compound  space group  case  theory  remark  result  observed
LuScGeSiO7  P1  -  DFT (PBEsol)  -  energy of formation -2.97 eV/atom  -
InGa3Se3S  P3m1, trigonal  Hg substitutional on In (HgIn), 1 of 4 replaced  PET-OMat-S+D3(BJ) (machine-learned potential)  -  substitution energy 1.15 eV  -
La2O3 (lanthanum oxide)  C2/m, monoclinic  Cl substitutional on O (ClO) (4-fold site), (10-10)-oriented, in-plane biaxial strain of -2.4%, 1 of 24 sites doped  DFT-LDA  doubtful  substitution energy 4.55 eV  -
PtInAl  F-43m  neutral Al-on-Pt antisite, 24-atom cell, from the pure elements  revTPSS  doubtful: it includes the strain energy of another functional's geometry  defect formation energy 1.95 eV  -
GaS (gallium(II) sulfide)  R-3m, rhombohedral  two-dimensional crystal, layer count 1  PBE+D3(BJ)  -  calculated band gap 2.51 eV  GaS (3-layer polytype, R-3m): band gap = 2.55 eV (film, room-temperature photoluminescence)
Y2TaNbO8  C2, monoclinic  neutral O self-interstitial (O_i), 24-atom supercell, referenced to the pure elements  DFT (PBEsol)  doubtful: it includes the strain energy of another functional's geometry  defect formation energy 1.24 eV  -
Cd3SSe2  Cmc2_1, orthorhombic  -  PBE0@PBE  -  calculated band gap 2.13 eV  -
Cd4Hg2S5Se  Cm, monoclinic  -  DFT (PBEsol)  -  lattice constant a 15.36 Å; lattice constant b 4.164 Å; lattice constant c 9.905 Å  -
(110)-oriented zinc-blende gallium antimonide surface  -  slab thickness = 10.8 Å  SCAN  -  ionization energy 4.59 eV  ionisation energy = 4.76 eV (single crystal, (110) face, photoelectric threshold)
SiO2 (silica)  -  thin film exposing the (001) face, ≈9 Å thick, O → S substitution at the outermost O sites  RPBE+D3  -  electron affinity 3.80 eV  -
TaS2 (tantalum disulfide)  R-3m, rhombohedral  two-dimensional crystal, layer count 1  optB88-vdW  -  cleavage energy 0.51 J/m2  -
(100)-oriented HfSnO4 surface  Cmmm, orthorhombic  slab thickness = 10.2 Å  DFT-LDA  -  electron affinity 6.53 eV  -